1. Sn₂InAu₈ (space group No. 12): r2SCAN average DOS within approximately ±0.4 eV of the Fermi level 0.320 states/eV per atom
2. Ga₂La (space group No. 191), under biaxial strain of -3.6% in the (112̄0) plane: r2SCAN average DOS within approximately ±0.2 eV of the Fermi level 0.462 states/eV per atom, ⟨v_F⟩ 5.116 10⁵ m/s, E(ε) − E(0) 34.66 meV/atom, mean in-plane stress σ_∥ (positive = tensile) -6.732 GPa
3. Sn4SiGe3 (space group R3m): HSE06 average DOS within approximately ±0.2 eV of the Fermi level 0.050 states/eV per atom
4. ZnGa2S2TeSe (space group P1): r2SCAN volume 24.2 Å3/atom
5. CoHfGe (space group No. 62), under biaxial strain of +4.5% in the (010) plane: PET-OMat-S (machine-learned potential) volume 15.8 Å3/atom
6. RhRuTi₄ (space group No. 123): PBEsol R at 589 nm 61.83 %, n at 589 nm 4.222, k at 589 nm 4.120, n at 193 nm 0.973, k at 193 nm 2.610
7. C₂₂H₂₄Se₄ (space group No. 2): HSE06+D3(BJ) calculated direct gap E_g,dir 2.222 eV, directional harmonic mean hole mass ⟨1/m_h*⟩⁻¹ 1.615 m_e
8. HfZr2Se6 (space group P-31c): HSE06+D3 energy relative to the P3̄1m ordering with 67% unlike pairs 0.007 meV/atom
9. SrMgZrVO6 (space group F-43m): LDA calculated energy band gap 0.00 eV
10. GaTi₂Si (space group No. 194): PBEsol+DMFT long-time d-shell moment in the paramagnet (maximum over sites) 0.093 Bohr magnetons, highest instantaneous on-site magnetic moment of the d electrons 1.614 Bohr magnetons, m*/m_band 1.149
11. AuLi₃S₂ (space group No. 155): PBEsol (remark: doubtful) unit-cell parameter c 9.181 angstrom, ⟨d⟩ from the Li site to its 2 NNs 2.324 angstrom
12. AlGaMn (space group No. 131): BEEF-vdW E_form -0.18 eV per atom
13. Zn₃MgSe₂Te₂ (space group No. 65): BEEF-vdW average DOS within approximately ±0.2 eV of the Fermi level 0.325 states/eV per atom
14. V₅Ge (space group No. 65), under biaxial strain of +1.5% in the (100) plane: LDA average DOS within approximately ±0.2 eV of the Fermi level 1.004 states/eV per atom
15. SnHg₄Se₂Te₃ (space group No. 166): r2SCAN E_form -0.15 eV per atom
16. silicon disulfide (space group No. 122), at p = 6 GPa: TASK directional harmonic mean hole mass ⟨1/m_h*⟩⁻¹ 0.984 m_e
17. Al₂Cr₃B₂ (space group No. 65): PBEsol (remark: not the ground state) average DOS within approximately ±0.2 eV of the Fermi level 0.666 states/eV per atom, electron spin polarization in an energy window around E_F -13.12 %, maximum local spin moment 2.069 Bohr magnetons
18. InNi₈ (space group No. 139), ferromagnetic: PBEsol average DOS within approximately ±0.4 eV of the Fermi level 1.590 states/eV per atom, electron spin polarization in an energy window around E_F -41.24 %, maximum local spin moment 0.436 Bohr magnetons
19. AuAgZn2 (space group Fm-3m): MACE-MPA-0 (machine-learned potential) volume 16.1 Å3/atom; vs measured: volume = 15.60 Å³/atom (diffraction)
20. Nb2CrMn3Ru6 (space group C2/m): HSE06 average DOS within approximately ±0.4 eV of the Fermi level 0.371 states/eV per atom, electron spin polarization in an energy window around E_F 53.66 %, maximum local spin moment 4.019 Bohr magnetons
21. CdCaAs (space group No. 12), in the CaZnAs lattice: PBEsol B_0 82 GPa
22. Ni2GeS4 (space group Fd-3m), -1.5% biaxial strain in the (001) plane: HSE06 (remark: doubtful: the cells may differ in a second way, such as a distortion that only some of them made, so their differences needn't come from the stated change) volume 18.8 Å3/atom
23. WNb (space group No. 38), under uniaxial strain of +1.6% in the [001] direction: rSCAN average DOS within approximately ±0.2 eV of the Fermi level 0.619 states/eV per atom
24. Ga₂MgSSe₃ (space group No. 1), uniaxial strain ∥ [001]: +2%, transverse dimensions constant: PET-OMAD-S (machine-learned potential) E(ε) − E(0) 2.145 meV/atom, uniaxial stress (+ tensile, − compressive) 1.380 GPa
25. Sn₃TiSSe₇ (space group No. 156), at p = 4 GPa: HSE06+D3(BJ) calculated energy band gap 0.27 eV
26. Au₆TiY (space group No. 1), P1 atomic arrangement with 67% mixed pairs: WC average DOS within approximately ±0.4 eV of the Fermi level 0.526 states/eV per atom
27. Nb₅CN₄ (space group No. 166): r2SCAN average DOS within approximately ±0.2 eV of the Fermi level 0.399 states/eV per atom
28. RuMnBr₆ (space group No. 12), in the CuRuBr₆ lattice: LDA net magnetization 0.69 μ_B/atom
29. inverse trirutile V₂WO₆, under uniaxial strain of -0.75% in the [100] direction: PBEsol+DMFT calculated energy band gap 0.76 eV
30. Mg₅Na (space group No. 191): r2SCAN average DOS within approximately ±0.2 eV of the Fermi level 0.355 states/eV per atom, arithmetic mean of the Voigt and Reuss shear moduli 21.23 GPa, isotropic Young's modulus in the Voigt–Reuss–Hill (VRH) scheme 50.55 GPa, elastic stiffness c11 50.80 GPa, elastic stiffness c12 13.96 GPa, elastic stiffness c13 11.19 GPa
31. CoHfSi (space group No. 62), under biaxial strain of +2% in the (010) plane: r2SCAN a-axis lattice constant 6.488 angstrom, lattice parameter b 3.746 angstrom, unit-cell parameter c 7.157 angstrom, mass density 10.14 g/cm3, mean NN distance 2.441 angstrom, shortest center-to-vertex distance in the Co coordination polyhedron 2.309 angstrom
32. silicon dioxide (space group No. 14), under biaxial strain of -2.25% in the (100) plane: TASK directional harmonic mean hole mass ⟨1/m_h*⟩⁻¹ 2.496 m_e